Compound, Symmetry, System, experiment, Method, Remark, Computed bandgap energy [eV]
hexagonal LiBaSb, "P-6m2, #187", -, -, rev-vdW-DF2, -, 0.61
tetragonal CsCd4Bi3, "P4/mmm, #123", -, -, HSE06, -, 0.00
rhombohedral ZnAlInTiO6, "R3, #146", -, -, mBEEF, -, 3.51
monoclinic GeSeTe, "C2/m, #12", -, -, N12, -, 0.00
trigonal MgBeZn4S6, "P3m1, #156", cell parameters taken from MgBeZn4Se6, -, HSE06, -, 3.00
monoclinic Be2ZnCdSe4, "Pc, #7", -, -, WC, -, 2.03
orthorhombic copper germanate, -, ε_biax = +1% in the (001) plane, "unstrained CuGeO3 (Pmma): optical gap 3.5 eV (roughly, at an unstated temperature, from the absorption edge)", HSE06+D3(BJ), not the ground state, 3.38
tetragonal copper cadmium germanium sulfide (Cu2CdGeS4), "I-42m, #121", -, "Cu2CdGeS4 (orthorhombic wurtzite-like, Pmn21): band gap 2.05 eV (quoted from earlier experiment)", PBE0, -, 2.29
hexagonal Zr3RuPd2Al3, "P-62m, #189", -, -, PBEsol, -, 0.00
rhombohedral Rb3RhF6, "R-3, #148", -, -, r2SCAN, -, 2.82
orthorhombic Cu2GeS2Te, "Imm2, #44", at a pressure of 12 GPa, -, PBEsol, -, 0.17
tetragonal Cu2InGaTe4, "I-42m, #121", ε_biax = +1.5% in the (001) plane, "Cu2InGaTe4 (alloy, I-42d): band gap 1.27 eV (film, optical absorption)", HSE06, -, 0.69
tetragonal MgTl2SiSe4, "I-42m, #121", ε_biax = +2% in the (001) plane, -, SCAN, -, 0.86
Sr2SeH2, I4/mmm, -, -, B1WC, -, 3.18
ZrTaB4, Immm, -, -, PBEsol, -, 0.00
trigonal CdTiSeO6, "P312, #149", -, -, HSE06, -, 3.30
monoclinic SnGe3O4, "Pm, #6", -, -, GW (G0W0@PBEsol), -, 1.46
tetragonal scheelite BVO, -, ε_biax = -1% in the (001) plane, -, SG4, -, 2.07
monoclinic GaAl3N3P, "Cm, #8", -, -, HSE06, -, 0.59
4H-ZnS, P63mc, +2.4% uniaxial strain along [11-20], "unstrained ZnS (4H, P63mc): band gap 3.85 eV", HSE06, -, 3.34
orthorhombic SrPtO3, "Imma, #74", -, -, HISS, -, 2.18
cubic TaZrMn4, "F-43m, #216", -, -, rev-vdW-DF2+SOC, -, 0.00
PbMgZn2Se2Te2, Cm, -, -, HSE06, -, 1.81
B2 NiMn, Pm-3m, "+1.6% uniaxial strain along [110], other dimensions held", "unstrained NiMn (L1_0, P4/mmm): band gap 0 eV (a metal, no gap)", HSE06, -, 0.00